Calculated properties

Task: estimate the r2SCAN result for c-trihafnium tetranitride.
Answer: bulk modulus 216 GPa
Experimentally, it has a bulk modulus of 227 GPa (powder, compression measurements).

Q: What does r2SCAN give for HfBa2O4 in I4/mmm?
A: The bulk modulus is 120 GPa.

Q: What does r2SCAN+rVV10 give for ordered Cs0.5Li0.5Sn in P6_3/mmc?
A: The bulk modulus is 14 GPa.

Q: What does r2SCAN+rVV10 give for gallium(III) arsenate in P2/c?
A: The bulk modulus is 239 GPa.

Q: What does r2SCAN give for Pd7AgO12 in P2/m?
A: The bulk modulus is 194 GPa.

Q: What does r2SCAN give for ZrThO4 in P2/c?
A: The bulk modulus is 165 GPa.

Q: What does r2SCAN give for ordered Mg0.25Zn0.75Se in P-43m?
A: The bulk modulus is 61 GPa.

Task: estimate the r2SCAN result for Cr3Ta3N in Fd-3m.
Answer: bulk modulus 257 GPa

Task: estimate the r2SCAN result for Fe5AsTe3 in P4mm.
Answer: bulk modulus 43 GPa

Task: estimate the r2SCAN+U result for hafnium tungstate in P-3m1.
Answer: bulk modulus 34 GPa
When HfW2O8 (α, P213) is measured, the bulk modulus is 69 GPa (298 K).

Q: What does r2SCAN+U give for V4CaO9 in P4/n?
A: The bulk modulus is 65 GPa.

Task: estimate the r2SCAN+rVV10 result for Cs2LiAlAsP in P-1.
Answer: bulk modulus 18 GPa

Task: estimate the r2SCAN result for Ni2ZrSc2 in C2/m.
Answer: bulk modulus 90 GPa

Q: What does r2SCAN+rVV10 give for CaCdO2 in Fd-3m?
A: The bulk modulus is 136 GPa.

Task: estimate the r2SCAN result for ZrV(BO3)2 in R-3.
Answer: bulk modulus 160 GPa

Q: What does PBEsol give for Al4Ce in I4/mmm?
A: The bulk modulus is 77 GPa.

Q: What does r2SCAN give for HoScB4 in P6/mmm?
A: The bulk modulus is 184 GPa.

Task: estimate the r2SCAN result for Be2GeSiN4 in Pmc21.
Answer: bulk modulus 224 GPa

Q: What does r2SCAN give for Cs11La13N2Se6S17 in Pm?
A: The bulk modulus is 34 GPa.

Q: What does r2SCAN+U+rVV10 give for Cu5Bi6O12 in P-1?
A: The bulk modulus is 56 GPa.

Q: What does r2SCAN give for Sc4NiAu3Pb4 in P63mc?
A: The bulk modulus is 82 GPa.

Task: estimate the r2SCAN result for ZrGe2Si in Cmcm.
Answer: bulk modulus 114 GPa

Q: What does r2SCAN give for HfCdBa2O5 in Pmm2?
A: The bulk modulus is 115 GPa.

Task: estimate the r2SCAN result for HfMgCu2O4 in Pnnm.
Answer: bulk modulus 137 GPa